First-principles data

MgZnSnO4 [P4_122]; r2SCAN; formation energy per atom -2.14 eV per atom
Sm2CdPdO6 [P2_1/c]; r2SCAN; formation energy per atom -2.32 eV per atom
TiV3Ni12 [P4/mmm]; r2SCAN; formation energy per atom -0.27 eV per atom
2H-barium manganite [P6_3/mmc]; r2SCAN; site magnetic moment (max.) 2.39 μB; magnetisation μ_0M 0.00 T; min(E_non-FM) − E_FM -160 meV per magnetic atom; vs lab value: ordered moment = 1.31 μB (for Mn, 1.7 K, neutron powder diffraction)
La3Ni2B2N3 [I4/mmm]; r2SCAN+rVV10; cell volume per atom 14.0 Å³/atom; vs lab value: volume = 14.30 Å³/atom (diffraction)
Ca4Bi2Se [Fd-3m]; HSE06; computed smallest direct gap 0.72 eV; computed band gap in the presence of spin-orbit coupling 0.33 eV
V2O5 [C2/m]; r2SCAN+U+rVV10; D_calc 3.32 g/cc; energy relative to competing phases 51 meV per atom; vs lab value: V2O5 (α, Pmmn): density = 3.4 g/cm³
CeTh7O16 [C2/m]; r2SCAN; D_calc 9.64 g/cc; energy relative to competing phases 3 meV per atom; E_coh 7.92 eV per atom
VBe2C2 [P-3m1]; r2SCAN; bulk modulus B_0 238 GPa
Rh4Pd2Be5 [I4/mmm]; r2SCAN; G 96 GPa; Young's modulus (Y) 249 GPa
Sn2Nb5O12 [P-1]; r2SCAN; G 33 GPa; Young's modulus (Y) 79 GPa
BaAgPO4 [Pnma]; r2SCAN; D_calc 5.29 g/cc; energy relative to competing phases 52 meV per atom; E_coh 5.18 eV per atom